Simulation summary

1. MgTl₂As₂ (R-3m): PET-MAD-S 1.6 (machine-learned potential) lowest zone-center optical phonon frequency (negative if imaginary) 44.07 cm^-1
2. LaMn2Ge2 (I4/mmm), -4.5% biaxial strain in the (001) plane: PBEsol DOS within ~0.2 eV of EF 0.640 states/eV per atom, spin polarization near the Fermi level -10.19 %, largest local magnetic moment (spin contribution) 2.133 Bohr magnetons; vs measured: unstrained LaMn2Ge2 (ThCr2Si2-type tetragonal, I4/mmm): ordered moment 3.13 μB (for Mn, 28 K, powder neutron diffraction)
3. MgCd2Zn2S5 (R3m): PBE E_f -0.85 eV/atom
4. YGaAl₂N₄ (Pm): PBEsol (remark: without LO-TO splitting) maximum zone-center phonon frequency (no LO-TO splitting) 732 cm^-1
5. Na₂KTlF₆ (Fm-3m): PBE effective mass of electrons 0.65 m_e
6. HfTiGe₂ (Pmma): LDA DOS within ~0.2 eV of EF 0.442 states/eV per atom
7. Al7As3PSb3 (P1): PET-OMat-S+D3(BJ) (machine-learned potential) polycrystalline shear modulus in the Voigt-Reuss-Hill approximation 35.66 GPa, Young's modulus (Voigt–Reuss–Hill average) 90.69 GPa, νH 0.272, Vickers hardness (empirical model) 5.384 GPa, aggregate compressional wave velocity VP 5.424 km s⁻¹, S-wave velocity of the polycrystalline material 3.037 km s⁻¹
8. yttrium niobate (Cmmm): MACE-MPA-0 (machine-learned potential) lowest zone-center optical phonon frequency (negative if imaginary) -211.2 cm^-1
9. KCaPbNbO6 (F-43m): PBE0@PBE computed band gap 4.25 eV
10. HfZrGe2O8 (P2), +2.25% shear strain between [010] and [001]: PBEsol E_strain 0.550 meV/atom, shear component of the stress tensor 0.724 GPa
11. Ba₂CrO₃F (P4/nmm): PBE+U volume per atom 16.1 Å^3/atom
12. Li2O (Fm-3m): PBE (remark: doubtful) hole effective mass (harmonic mean over directions) 1.393 m_e